Calculated properties

r2SCAN+U gives Li36Ni9Ge2O31 (space group C2) (remark: the magnetic order is undecided) a largest atomic magnetic moment of 1.69 Bohr magnetons, a magnetic polarization J of 0.30 T and a lowest energy among non-FM spin configurations, referenced to FM of 0.0 meV per magnetic atom. r2SCAN+rVV10 gives Na2Si2O5·10H2O (space group #5) a cell volume per atom of 8.0 A^3/atom. r2SCANh gives Cs2Au2Bi intermetallic (space group #164) a magnetic moment of 0.00 μ_B/atom. DFT (r2SCAN) gives ScIr6Sn intermetallic (space group #225) a ΔEf of -0.31 eV atom⁻¹. DFT (r2SCAN) gives Ni5SbSe2 (space group #139) a cell volume per atom of 15.8 A^3/atom. DFT (r2SCAN) gives Li5B7H26 (space group #14) a cell volume per atom of 8.3 A^3/atom. DFT (r2SCAN) predicts that UPt3 intermetallic (space group #221) has a cell volume per atom of 17.9 A^3/atom. In experiments on UPt3 (P63/mmc), the volume is 17.62 Å³/atom (diffraction). r2SCAN+U gives Co4Na6O9Cl (space group #8) a cell volume per atom of 12.7 A^3/atom. DFT (r2SCAN) gives gallium titanium nitride (GaTiN2) (space group #156) a ΔEf of -0.91 eV atom⁻¹. r2SCAN+U gives indium tungsten oxide (In3WO6) (space group #2) a K0 of 183 GPa. the RPA on formation and cohesion (on r2SCAN's orbitals) predicts that BaNaB11C (space group #44) has a RPA-calculated E_form of -0.31 eV atom⁻¹ and a RPA cohesive energy of 5.41 eV atom⁻¹. DFT (r2SCAN) gives calcium gold antimonide (Ca4AuSb3) (space group #43) a calculated density of 4.60 g cm⁻³ and a cohesive energy of the solid of 3.48 eV atom⁻¹.